r²SCAN predicts that β-TeO₃ has a mean atomic volume of 11.5 Å³ per atom. As measured, it has a volume of 11.27 Å³/atom (diffraction).
r²SCAN predicts that Ag2ZnSnS4 (space group I-42m) has an ε_∞ (r2SCAN) of 6.90.
r²SCAN predicts that CsC₉ (space group P6₃/mmc) has a mean atomic volume of 14.2 Å³ per atom.
r²SCAN predicts that CsZr₃CoP₂S₂ (space group R3̄m) has a surface energy for the energetically favored orientation and termination of 0.35 J/m2 and a Φ (lowest-energy face, lowest-energy termination) of 1.85 eV.
r²SCAN gives Ca₂CdO₃ (space group C2/c) a B_0 of 125 GPa.
r²SCAN predicts that Pt₈Zn₆Te (space group P4/mmm) has a calculated density of 14.99 g cm⁻³, an E_hull (compound itself excluded from the hull) of 62 meV atom⁻¹, an atomisation energy per atom of 4.27 eV/atom and a N(E_F) of 0.26 per eV per atom.
r²SCAN predicts that Hf₅Ga₂C₃ (space group R3̄m) has an elongation ratio of the Wulff shape of 1.13, an equilibrium crystal shape (ECS) flatness of 1, an area fraction of the dominant facet family in the Wulff shape of 42 %, a weighted surface energy of the Wulff shape of 2.13 J/m2, an energy of formation for a particle 5 nanometres in size of -0.637 eV/atom and a sphericity of the Wulff shape of 0.91.
r2SCAN+rVV10 predicts that the (31-2) surface of La4LuON4 (space group C2/m) has a vacuum work function of 1.84 eV.
HSE06 gives La₂Mn₂O₃Se₂ (space group I4/mmm) a total magnetic moment per atom of 0.00 μ_B/atom.
HSE06 gives Zn4Be2As3N9 (space group P21) a calculated band gap of 3.85 eV.
r²SCAN predicts that CrFeCo₂ (space group Ama2) has a formation energy from the elements of 0.13 eV/atom.
PBEsol gives the (0001) surface of Ti5W4Al2B4C5 (space group P63/mmc) a specific surface energy of 2.48 J/m2.
r²SCAN gives TaW₂MoTcO₁₅ (space group P1̄) a calculated density of 5.67 g cm⁻³, an E_hull (compound itself excluded from the hull) of 10 meV atom⁻¹ and an atomisation energy per atom of 6.10 eV/atom.
r²SCAN gives a neutral Ni vacancy in Pt2NiAl (space group P4/mmm) (Ni-rich) an energy of formation of 1.20 eV.
r²SCAN predicts that Ti₃N₄ (space group C2/m) has a shear modulus G of 140 GPa and an elastic modulus of 348 GPa.
r2SCAN+rVV10 gives Sr3Pt2Sb2IF (space group R3m) a formation energy from the elements of -1.64 eV/atom.
HSE06 predicts that Lu₂S₃ (space group Pnma) has a calculated band gap of 1.42 eV. When Lu2S3 (R-3c) is measured, the band gap is 3.44 eV (295 K, optical absorption edge).
r2SCAN+rVV10 gives the (0001) NaAl₂SnP₃ surface (space group R3m) (remark: may be polar) a specific surface energy of 0.70 J/m2.
HSEsol predicts that ordered In₀.₅Ga₀.₅N (space group P4̄m2) has a formation energy from the elements of -0.28 eV/atom.
r²SCAN predicts that TlNdSe₂ (space group R3̄m) has a calculated density of 6.77 g cm⁻³ and an E_hull (compound itself excluded from the hull) of -33 meV atom⁻¹.
r2SCAN, against HSE06's band edges gives a H interstitial (Hᵢ) in LaCu₃Se₃ (space group Pnma) a depth of the donor charge transition level from the CBM of 1.18 eV, an energy of the defect's acceptor level (E_VBM = 0) of 0.36 eV, an ionisation energy of the defect's deepest level with respect to the closer band edge of 0.36 eV and a formation energy of interstitial H⁺ with the Fermi level at the valence band maximum of 1.61 eV.
r2SCAN+U gives Magnéli phase Ti₆O₁₁ (space group P1̄) (remark: the crystal is unstable) an O₂ release energy of 7.78 eV per molecule.
r2SCAN+rVV10 predicts that B₅C₆N₅ (space group P6̄m2) has a shear modulus G of 109 GPa and an elastic modulus of 264 GPa.
r²SCAN gives gamma-brass Co₂Zn₁₁ a shear modulus G of 56 GPa and an elastic modulus of 145 GPa.